First-principles data

KNaCl2 (space group R-3m) by DFT-r2SCAN -> rigidity modulus 13 GPa, Young's modulus (Y) 32 GPa
monoclinic Cr$_2$VO$_8$ (space group C2/m, No. 12) by r2SCAN+rVV10 -> crystal density 3.37 g/cc, decomposition energy ΔE$_d$ (compound minus competing phases) 64 meV per atom, cohesive energy of the solid 5.17 eV/atom, D(E$_F$) 0.12 per eV per atom
1:2 ordered perovskite barium magnesium tantalum oxide by r2SCAN for the defects, against the other code's G0W0 band edges -> p-type doping limit above the G0W0 VBM 1.52 eV, E$_{CBM}$(G0W0) − E$_F$ at the n-type doping limit 0.21 eV
cubic MgZr$_{63}$ (space group Im-3m, No. 229) by DFT-r2SCAN (remark: the magnetic order is undecided) -> maximum atomic magnetic moment μ$_{max}$ 0.33 Bohr magnetons, μ$_{0M}$ 0.01 T, magnitude of the spin polarisation of the Fermi-level density of states 4 %
tetragonal Cd$_8$Sn$_4$Ge$_3$SiP$_{16}$ (space group I-4, No. 82) by r2SCANh -> mean atomic volume 23.6 Å³/atom
hexagonal thallous arsenate (space group P6$_3$, No. 173) by DFT-r2SCAN -> mean atomic volume 21.5 Å³/atom
monoclinic ScGaO$_3$ (space group C2/m, No. 12) by DFT-r2SCAN -> mean atomic volume 11.8 Å³/atom
hexagonal ZrBeSi (space group P6$_3$/mmc, No. 194), (0001) facet by RPBE -> RPBE-calculated adsorption energy E$_{ads}$ for CO -2.79 eV
orthorhombic BaZn$_2$O$_3$ (space group Cmc2$_1$, No. 36) by DFT-r2SCAN -> STH binding energy 0.093 eV, self-trapped hole level depth 0.73 eV
tetragonal BaInAlTe$_4$ (space group P4/nbm, No. 125), (0 0 1) facet, slab: large by the study of adsorption in HSE06 (starting from r2SCAN's structures) -> hybrid-DFT (HSE06) adsorption energy for *H 0.08 eV
stannite copper magnesium tin sulfide by r2SCAN+rVV10 -> mean atomic volume 20.4 Å³/atom
tetragonal Zn$_5$Se$_4$S (space group I-4, No. 82) by DFT-HSE06 -> theoretical minimum direct band gap 2.64 eV, theoretical E$_g$ (with SOC) 2.52 eV; vs lab value: ZnS0.2Se0.8 (P63mc): band gap = 2.84 eV (nanostructure, UV-vis absorption edge)
C8F8 (space group I41/a) by r2SCAN+rVV10 -> mean atomic volume 11.8 Å³/atom; vs lab value: volume = 12.62 Å³/atom (125 K, diffraction)
double perovskite Ca$_2$MgTeO$_6$, (0 1 1) facet by r2SCAN+rVV10 -> specific surface energy 1.61 J/m²
IrO2 (space group P42/mnm) by r2SCAN+rVV10 -> mean specific surface energy of the Wulff polyhedron 2.25 J/m², Wulff area fraction of the main facet family 44 %, degree of flatness of the equilibrium particle shape 1, elongation of the Wulff shape 1.02, sphericity (Wulff construction) 0.927, ΔE$_f$ (5 nm particle) -0.796 eV/atom
TlZr2N MAX phase by DFT-r2SCAN -> enthalpy of formation -1.12 eV/atom
cubic Ti$_8$CN$_7$ (space group Fm-3m, No. 225) by DFT-r2SCAN -> surface energy of the most stable facet and termination in the N-rich limit 1.47 J/m², Φ (lowest-energy face, lowest-energy termination, N-rich limit) 2.73 eV
cubic Nb$_6$RhPd (space group Pm-3, No. 200) by DFT-r2SCAN -> enthalpy of formation -0.24 eV/atom
monoclinic Na$_2$ZnGe$_3$ (space group Cm, No. 8), (2 0 -1) facet by DFT-r2SCAN (remark: on the Na side of (20−1), N next to Na and Zn, H to Ge) -> final-state energy for NH$_3$ dissociation onto adjacent sites (r2SCAN) -0.15 eV
tetragonal Ca$_3$SnTe$_4$ (space group P4/mmm, No. 123) by DFT-r2SCAN -> rigidity modulus 26 GPa, Young's modulus (Y) 64 GPa
Ta5Se2 (space group I4/mmm), (001) surface by r2SCAN+rVV10 -> specific surface energy 0.27 J/m²
tetragonal BiGa$_3$Se$_2$ (space group I4/mmm, No. 139) by r2SCAN+rVV10 -> enthalpy of formation -0.23 eV/atom
orthorhombic LiSr$_2$Zn (space group Amm2, No. 38), compare: mixture by PBEsol against the same mixture relaxed again -> PBEsol decomposition energy ΔE$_{decomp}$ (compound minus competing-phase mixture) 41 meV per atom
tetragonal Th$_5$Ge$_4$As (space group I4/m, No. 87) by r2SCAN+rVV10 -> rigidity modulus 54 GPa, Young's modulus (Y) 137 GPa